Computed values

SnGeSiSe6 in P2, -0.8% biaxial strain in the (100) plane by DFT (PBEsol) => mean atomic volume 35.1 Å³/atom
rutile ZnF₂ by SevenNet-l3i5 (machine-learned potential) => mean atomic volume 12.2 Å³/atom [experiment: volume 11.56 Å³/atom (293 K, diffraction)]
Zr₂AlN MAX phase, biaxially strained by +0.8% in the (0001) plane by PET-MAD-S 1.6 (machine-learned potential) => mean atomic volume 16.6 Å³/atom
LaYGa₂O₆ in P4/mmm, No. 123 by DFT (PBEsol) => mean atomic volume 11.2 Å³/atom
HfTa₂ in Fd-3m, No. 227 by DFT (PBE) => mean atomic volume 20.1 Å³/atom
ordered SrZr₀.₅Ti₀.₅O₃ in P4/mmm, No. 123 by DFT (PBEsol) => mean atomic volume 13.0 Å³/atom
CuAuBrI in Pmm2, No. 25 by vdW-DF-cx => mean atomic volume 28.7 Å³/atom
B3 MgTe by CHGNet 0.3.0 (machine-learned potential) => mean atomic volume 34.4 Å³/atom [experiment: MgTe (P63mc): volume 33.00 Å³/atom (diffraction)]